## ordered Sn0.125Ge0.875 (P3m1, trigonal)
vdW-DF2 results
V/N: 29 Å³/atom

## Sn3N4 (I-43d)
PBEsol results
V/N: 15 Å³/atom

## ordered ZnS0.5Te0.5 (P3m1, trigonal)
Stillinger-Weber (force field) results
V/N: 24 Å³/atom

## potassium iridium oxide KIr4O8 (I4/m, tetragonal), biaxial ε∥ = -2%, (001) plane
PBE results
V/N: 12 Å³/atom
measured: unstrained KIr4O8 (I4/m): volume 12.23 Å³/atom (110 K, diffraction)

## RuCuAl12 (Amm2), at 10 GPa
LDA results
V/N: 14 Å³/atom

## lanthanum yttrium cobalt phosphide LaYCo4P4 (C2/m, monoclinic), biaxial ε∥ = -2%, (001) plane
PBE results
V/N: 14 Å³/atom

## ordered TiS1.75Se0.25 (R3m, rhombohedral)
PBE results
V/N: 20 Å³/atom

## hexagonal zinc telluride (P63mc, hexagonal)
revPBE results
V/N: 30 Å³/atom
measured: volume 27.59 Å³/atom (diffraction)

## chromium manganese arsenide CrMn2As3 (Pm, monoclinic)
PBE results
V/N: 15 Å³/atom

## ordered In0.25Al0.75Sb0.25As0.75 (R3m, rhombohedral)
PBE results
V/N: 27 Å³/atom

## tantalum tin selenide TaSn3Se8 (P2/m, monoclinic), biaxial ε∥ = -1%, (010) plane
PBE+D3(BJ) results
V/N: 25 Å³/atom

## Sr2ZrRuO6 (I4/m), +3.6% biaxial strain in the (001) plane
PBEsol results
V/N: 13 Å³/atom

## B2 caesium chloride, biaxial ε∥ = +0.75%, (111) plane
PET-MAD-S 1.6 (machine-learned potential) results
V/N: 36 Å³/atom
measured: unstrained CsCl (Pm-3m): volume 35.04 Å³/atom (diffraction)

## InScNP (P3m1)
LDA results
V/N: 19 Å³/atom

## niobium zirconium molybdenum oxide Nb2ZrMoO8 (Pmm2, orthorhombic), +3% strain applied along the [010] axis
MACE-MPA-0 (machine-learned potential) results
V/N: 11 Å³/atom

## GaAl2PAs2 (P3m1), at 6 GPa
PBEsol results
V/N: 21 Å³/atom

## GeSiCSn (Pmn21, orthorhombic)
PBEsol+D3(BJ) results
V/N: 18 Å³/atom

## lead hafnium titanium oxide Pb3HfTi2O9 (Cmmm, orthorhombic), under an applied pressure of 2 GPa
PBEsol results
V/N: 13 Å³/atom

## ordered Hf0.8Zr0.2N (R-3m, rhombohedral)
PET-OMat-S (machine-learned potential) results
V/N: 12 Å³/atom

## GaB5As6 (Pmm2, orthorhombic)
LDA results
V/N: 15 Å³/atom

## half-Heusler TmNiSb
PBEsol results
V/N: 20 Å³/atom
measured: volume 20.26 Å³/atom (diffraction)

## ordered Si0.5Ge2.5N4 (Pm, monoclinic), -0.75% strain applied along the [001] axis
PET-OMat-S (machine-learned potential) results
V/N: 12 Å³/atom

## SnSi2O6 (C222), at 3 GPa
PBEsol results
V/N: 16 Å³/atom

## LuTaO4 (lutetium orthotantalate) (P2/c, monoclinic)
PBE results
V/N: 12 Å³/atom
measured: volume 11.92 Å³/atom (diffraction)